Simulation summary

triclinic GaMo3Sc2Si3 (P-1, No. 2) was studied in PBEsol, Reuss's bound at 300 K, where its Reuss-averaged bulk modulus at 300 K (PBEsol) equals 166.7 GPa. Within PBEsol, Reuss's bound at 300 K, Yb3Mg (Pm-3m) is found to have a Reuss-averaged bulk modulus at 300 K (PBEsol) of 23 GPa. Within PBEsol, Reuss's bound at 300 K, CuSi4P3 (Pmm2) is found to have a Reuss-averaged bulk modulus at 300 K (PBEsol) of 97.9 GPa. orthorhombic B2RuY (Pnma, No. 62) was studied in PBEsol, Reuss's bound at 300 K, where its Reuss-averaged bulk modulus at 300 K (PBEsol) equals 189.3 GPa. Li3BrCl2 (P-3m1) was studied in PBEsol, Reuss's bound at 300 K, where its Reuss-averaged bulk modulus at 300 K (PBEsol) equals 27 GPa. cubic La4Sb3 (I-43d, No. 220) was studied in PBEsol, Reuss's bound at 300 K, where its Reuss-averaged bulk modulus at 300 K (PBEsol) equals 57.6 GPa. Within PBEsol, Reuss's bound at 300 K, rhombohedral B4NZr3 (R-3m, No. 166) is found to have a Reuss-averaged bulk modulus at 300 K (PBEsol) of 245.1 GPa. Within PBEsol, Reuss's bound at 300 K, hexagonal CPbTb2 (P63/mmc, No. 194) is found to have a Reuss-averaged bulk modulus at 300 K (PBEsol) of 75.5 GPa. Within PBEsol, Reuss's bound at 300 K, Zr5Bi3P (P63/mcm) is found to have a Reuss-averaged bulk modulus at 300 K (PBEsol) of 101.1 GPa. Within PBEsol, Reuss's bound at 300 K, orthorhombic BC5La (Amm2, No. 38) is found to have a Reuss-averaged bulk modulus at 300 K (PBEsol) of 136 GPa. orthorhombic BaIn4Ir (Pmma, No. 51) was studied in PBEsol, Reuss's bound at 300 K, where its Reuss-averaged bulk modulus at 300 K (PBEsol) equals 53.6 GPa. Within PBEsol, Reuss's bound at 300 K, tetragonal AlEr2Ge2 (P4/mbm, No. 127) is found to have a Reuss-averaged bulk modulus at 300 K (PBEsol) of 82.2 GPa. Within PBEsol, Reuss's bound at 300 K, orthorhombic B2C4La (Cmmm, No. 65) is found to have a Reuss-averaged bulk modulus at 300 K (PBEsol) of 124 GPa. HoTl (Pm-3m) was studied in PBEsol, Reuss's bound at 300 K, where its Reuss-averaged bulk modulus at 300 K (PBEsol) equals 60 GPa. Within PBEsol, Reuss's bound at 300 K, cubic MgS (magnesium monosulfide) (F-43m, No. 216) is found to have a Reuss-averaged bulk modulus at 300 K (PBEsol) of 56.3 GPa. Experiment gives MgS (Fm-3m) a bulk modulus of 78.9 GPa (powder, high-pressure equation of state). Within PBEsol, Reuss's bound at 300 K, YAlGe (Cmcm) is found to have a Reuss-averaged bulk modulus at 300 K (PBEsol) of 84 GPa. tetragonal AlGe2Y2 (P4/mbm, No. 127) was studied in PBEsol, Reuss's bound at 300 K, where its Reuss-averaged bulk modulus at 300 K (PBEsol) equals 77.3 GPa. monoclinic AcC4La (C2/m, No. 12) was studied in PBEsol, Reuss's bound at 300 K, where its Reuss-averaged bulk modulus at 300 K (PBEsol) equals 89 GPa. Within PBEsol, Reuss's bound at 300 K, tetragonal BiPbTl3 (I4mm, No. 107) is found to have a Reuss-averaged bulk modulus at 300 K (PBEsol) of 33.8 GPa. Within PBEsol, Reuss's bound at 300 K, tetragonal B2CrTa2 (P4/mbm, No. 127) is found to have a Reuss-averaged bulk modulus at 300 K (PBEsol) of 289 GPa. Within PBEsol, Reuss's bound at 300 K, tetragonal NaPb2TbTl4 (I4/mmm, No. 139) is found to have a Reuss-averaged bulk modulus at 300 K (PBEsol) of 39.9 GPa. Within PBEsol, Reuss's bound at 300 K, NiAs-type NiPb is found to have a Reuss-averaged bulk modulus at 300 K (PBEsol) of 98 GPa. Within PBEsol, Reuss's bound at 300 K, hexagonal TaTi2 (P6/mmm, No. 191) is found to have a Reuss-averaged bulk modulus at 300 K (PBEsol) of 144 GPa. Within PBEsol, Reuss's bound at 300 K, rhombohedral BiBrLi2Se2 (R3m, No. 160) is found to have a Reuss-averaged bulk modulus at 300 K (PBEsol) of 27.9 GPa.